formula  symmetry  case  method  remark  calculated band gap [eV]  observed
monoclinic wolframite-type CuWO4  P2/c  +3% isotropic strain within the (010) plane  vdW-DF-cx  not the ground state; doubtful: the run may have ended in a false, metastable or unconverged electronic or spin state  0.00  unstrained CuWO4 (P-1): band gap 2.25 eV
tetragonal BeHg3S4  I-42m  -  HISS  -  1.86  -
cubic TiAg2In  F-43m  -  SCAN  -  0.00  -
triclinic In3GaBi4S4  P1  -  rVV10  -  0.18  -
2H-WS2  P63/mmc  -2% biaxial strain in the (0001) plane  HSE06+D3(BJ)  -  1.63  unstrained WS2 (2H, P63/mmc): band gap 1.4 eV (bulk, indirect)
tetragonal Co2AuCu  P4/mmm  -  PBEsol+DMFT  -  0.00  -
B3 MgTe  -  +1.6% isotropic strain within the (001) plane  mBJ  -  3.36  unstrained MgTe (F-43m): band gap 3.5 eV (quoted in the Experimental column of Table 1)
tetragonal LaScSi  I4/mmm  -  DFT-HSE06  -  0.00  -
trigonal ScCo2ZnGe2  P-3m1  -  vdW-DF2  -  0.00  -
hexagonal Sc2ZnC  P6_3/mmc  -  BEEF-vdW  -  0.00  -
rhombohedral SnTe  R-3m  +0.75% isotropic strain within the (0001) plane  DFT-HSE06  -  0.00  unstrained SnTe (phase not stated): band gap 0.3 eV (4.2 K, direct, band order inverted at L)
RhF3  R-3c  -  DD-RSH-CAM  -  4.25  -
monoclinic Ac4N2O3  C2/m  -  DFT-HSE06  -  2.43  -
orthorhombic HfTiMoCu  Imm2  -  DFT-HSE06  -  0.00  -
hexagonal NaBC  P6_3/mmc  -3% isotropic strain within the (0001) plane  DFT-HSE06  -  1.51  -
rhombohedral InAlTe3  R3c  -  SCAN  -  0.00  -
rhombohedral SrIn2P2  R-3m  -  CAM-B3LYP  -  3.12  -
chalcopyrite AgAlSe2  I-42d  -  evGW0@PBEsol  -  2.35  band gap 2.55 eV (chalcopyrite)
monoclinic La6As2SbP3  C2/m  -  DFT-PBEsol  -  0.00  -
trigonal Hf2ZrTiN4  P3m1  -  DFT-HSE06  -  0.00  -
tetragonal BaCuSn2Ge  I4mm  -  HISS  -  0.00  -
V5Pd  P4/mmm  on the lattice of Ti5Pd  DFT-HSE06  -  0.00  -
tetragonal HfO2  -  +2% strain applied along the [110] axis  DD-r2SCANH+SOC  -  7.04  unstrained HfO2 (phase not stated): band gap 5.6 eV
low cristobalite (SiO2)  -  +2% isotropic strain within the (110) plane  BEEF-vdW  -  5.47  unstrained SiO2 (phase not stated): band gap 9.0 eV (300 K)
ScAgSe2  C2/m  -  DFT-HSE06  -  1.53  -
cubic Li3As  Pm-3n  -  vdW-DF2  -  1.10  -
tetragonal CdZnS2  I-42d  -  DFT-HSE06  -  2.62  -
monoclinic YAgTe2  P2/m  -  DFT-r2SCAN  -  1.08  -
tetragonal CsF2  I4/mmm  -  DFT (LDA)  -  0.00  -
trigonal Mg2SiO4  P-3m1  +0.5% isotropic strain within the (0001) plane  vdW-DF-cx  -  4.85  unstrained Mg2SiO4 (forsterite, Pnma): band gap 8.7 eV (300 K, normal-incidence specular reflectance)
rhombohedral AuSn2  R-3m  +1.5% shear, axes [11-20] and [0001]  DFT-HSE06  -  0.00  unstrained AuSn2 (Pbca): band gap 0 eV (a metal, no gap)
tetragonal LiAgIn2S4  I-4  -  DD-r2SCANH  -  2.89  -